Compound; Space group; Case; observed; Method; Remark; Result
orthorhombic SSe₃W₂; Pmm2; neutral tungsten vacancy (V_W) (site 3 of 4), 24-atom cell; -; r²SCAN+rVV10; doubtful: the moment doesn't fit the electron count, so bands are partly filled on this k-mesh; "cell spin magnetic moment 1.75 Bohr magnetons; maximum site-projected spin moment 0.232 Bohr magnetons"
orthorhombic Au₂BiSn; Pmmn; (100) surface plane, 4.4 Å film; -; BLYP; -; electronic density of states near the Fermi level (within about 0.2 eV) 0.431 states/eV per atom
orthorhombic LaRhSn₂; Cmcm; (100) surface plane, 4.5 Å film; -; GGA-PBEsol; -; surface energy σ 0.9 J/m²
rhombohedral LaS₂Y; R-3m; (11-20) surface plane, 5.9 Å film; -; GGA-PBEsol; -; electronic density of states near the Fermi level (within about 0.2 eV) 0.595 states/eV per atom
hexagonal AuMn₄N₂Ni; P-6m2; (11-20) surface plane, 5.6 Å film; -; r²SCAN; doubtful; surface energy σ 1.5 J/m²
In2S3; Cm; -; In2S3 (R-3c): volume = 21.83 Å³/atom (diffraction); PET-OMAD-S+D3(BJ) (machine-learned potential); -; cell volume per atom 21 A^3/atom
tetragonal Ca₃Mg₄Sr; P4/mmm; zirconium dopant on a calcium site (Zr_Ca) (site 1 of 3), 8.33% Zr; -; GGA-PBEsol; -; electronic density of states near the Fermi level (within about 0.4 eV) 0.875 states/eV per atom
MnCu3O4; Fmmm; -; -; GGA-PBEsol; doubtful; enthalpy of formation -0.8 eV/atom
trigonal Ba₃Nb₂O₉Sr; P-3m1; magnesium dopant on a niobium site (Mg_Nb), 1 in 4; -; SevenNet-l3i5 (machine-learned potential); -; substitution energy E_sub 7.2 eV
monoclinic HfTe₈TiWZr; C2; -; -; HSE06; doubtful: it includes the strain energy of another functional's geometry; enthalpy of formation -0.6 eV/atom
Ni3In; P63/mmc; Mg substituting for Ni, 1 in 18; -; GGA-PBEsol; -; "cell spin magnetic moment 0.000 Bohr magnetons; maximum site-projected spin moment 0.000 Bohr magnetons"
monoclinic Hf₅N₆Zr; Cm; neutral nitrogen vacancy (V_N) (site 4 of 6), 36-atom cell; -; GGA-PBEsol; -; electronic density of states near the Fermi level (within about 0.4 eV) 0.267 states/eV per atom